Compound	Symmetry	Case	Functional	Remark	Result	observed
tetragonal rutile SnO2	-	-	CHGNet 0.3.0 (machine-learned potential)	-	GH 55.15 GPa; Young's modulus E in the Hill approximation 147.1 GPa; elastic stiffness constant C11 171.3 GPa; elastic stiffness constant C12 132.2 GPa; elastic stiffness constant C13 112.3 GPa; elastic stiffness constant C33 296.1 GPa	shear modulus = 98 GPa (polycrystal, 293 K), Young's modulus = 263 GPa (298 K), C11 = 261.7 GPa (single crystal), C12 = 177.2 GPa (single crystal), C13 = 156 GPa (single crystal, ultrasonic pulse superposition), C33 = 449.6 GPa (single crystal)
3C-SiC	F-43m, No. 216	+1.5% [110] uniaxial strain	GGA-PBE	-	E_strained − E_unstrained 3.203 meV atom⁻¹; uniaxial tensile stress (negative in compression) 6.511 GPa	-
Pb2Cd2SnTe5	R3m	-0.75% biaxial strain in the (0001) plane	GGA-PBEsol	-	E_strained − E_unstrained 0.781 meV atom⁻¹; mean in-plane stress σ∥ (positive = tensile) -0.512 GPa	-
HgMg3S4	P3m1	-	SevenNet-0 (machine-learned potential)	-	V/N 24.1 Å³/atom	-
HfSn2SiO8	C2, No. 5	-	GGA-PBEsol	doubtful: it includes the strain energy of another functional's geometry	formation energy from the elements -2.12 eV atom⁻¹	-
FeNi	R-3m, No. 166	-	WC	-	calculated band gap 0.00 eV	-
Ni2Co4Mo6B	Fd-3m, No. 227	-	GGA-PBE	-	magnetic moment 0.00 μB/atom	-
CsCl-type AlFe	-	-	r²SCAN	-	magnetic moment 0.39 μB/atom	-